Formula	Space group	Case	Theory	Remark	Result	observed
Na2MgSnBr6	R3	-	HLE17	-	calculated direct gap E$_g$,dir 3.883 eV	-
CuC$_2$N$_3$	#63	+2% biaxial strain in the (001) plane	HSE06+D3	-	calculated direct gap E$_g$,dir 4.196 eV	-
TaMg$_4$PN$_6$	#8	-	hybrid DFT (HSE06)	-	calculated direct gap E$_g$,dir 3.917 eV; directionally averaged hole effective mass (harmonic mean) 1.699 mₑ	-
NOF	#19	at 1.5 GPa	r²SCAN+D3(BJ)	doubtful: it relaxed to a cell whose proportions differ from the given one's by over 8%	calculated direct gap E$_g$,dir 3.391 eV	-
Cd$_2$Be$_2$SeTe$_3$	#42	-	mBJ	-	calculated direct gap E$_g$,dir 2.218 eV	-
Zn$_4$STe$_3$	#38	-	evGW0@r²SCAN	-	calculated direct gap E$_g$,dir 1.690 eV	-
AuK$_2$Cs$_3$Sb$_2$	#166	+2.4% biaxial strain in the (0001) plane, other dimensions held	hybrid DFT (HSE06)	-	calculated direct gap E$_g$,dir 1.793 eV	-
Ba2CaS3	Immm	on the lattice of Ba2SrS3	hybrid DFT (HSE06)	-	calculated direct gap E$_g$,dir 3.298 eV	-
In$_4$AsPSb$_2$	#8	-	r²SCAN+SOC	doubtful: the gap is so narrow that the bands may be crossed or inverted	calculated direct gap E$_g$,dir 0.043 eV	-
Zn$_3$PbSe$_3$Te	#160	-	HSE12	-	calculated direct gap E$_g$,dir 1.405 eV	-
rhombohedral Al$_4$C$_3$	-	-	hybrid DFT (HSE06)	-	calculated direct gap E$_g$,dir 2.900 eV	-
SnOs$_2$Ti	#225	-	HSEsol	-	calculated direct gap E$_g$,dir 1.347 eV; G$_{Hill}$ 154.1 GPa; Young's modulus E in the Hill approximation 390.9 GPa; C11 472.4 GPa; C12 185.8 GPa; C44 161.8 GPa	-
Mg2PbSiSb4	I-4	+1.6% biaxial strain in the (001) plane, other dimensions held	optB88-vdW	doubtful: the gap is so narrow that the bands may be crossed or inverted	calculated direct gap E$_g$,dir 0.040 eV	-
MgZn3O4	P-4m2	+3% biaxial strain in the (001) plane, other dimensions held	N12-SX	-	calculated direct gap E$_g$,dir 2.932 eV	MgZn3O4 (alloy, P63mc): band gap 3.83 eV (film, optical absorption)
Sn$_2$As$_2$Te$_5$	#164	-2% biaxial strain in the (0001) plane	hybrid DFT (HSE06)	-	calculated direct gap E$_g$,dir 0.331 eV	-
orthorhombic TiBaO$_3$	-	-	WC	-	calculated direct gap E$_g$,dir 2.660 eV	TiBaO3 (tetragonal, P4mm): smallest direct gap 3.05 eV (single crystal, 298 K, from k^2 extrapolation, optical absorption edge)
IrPbRbH$_6$	#156	on the lattice of KPbIrH6	SCAN	-	calculated direct gap E$_g$,dir 2.646 eV	-
GaInBP$_3$	#8	-	CAM-B3LYP	-	calculated direct gap E$_g$,dir 4.191 eV	-
Sc$_2$LaH$_3$At$_6$	#8	on the lattice of LaSc2F3At6	HSE06+D3(BJ)	-	calculated direct gap E$_g$,dir 2.860 eV	-
anhydrite II (CaSO$_4$)	-	+1.6% uniaxial strain along [100]	hybrid DFT (HSE06)	-	calculated direct gap E$_g$,dir 8.539 eV	-
V$_2$Ba$_2$O$_7$	#12	-	BLYP	-	calculated direct gap E$_g$,dir 3.383 eV	V2Ba2O7 (P-1): band gap 3.09 eV (powder, UV-visible absorption edge)
GaMgPO	#29	-	DFT (r2SCAN)	-	calculated direct gap E$_g$,dir 2.261 eV	-
PtSn$_2$S$_3$Se$_3$	#156	at 2 GPa	GW (G0W0 from HSE06)	-	calculated direct gap E$_g$,dir 1.855 eV	-
In$_2$Zn$_2$MgSe$_6$	#1	-	revPBE0	-	calculated direct gap E$_g$,dir 2.669 eV	-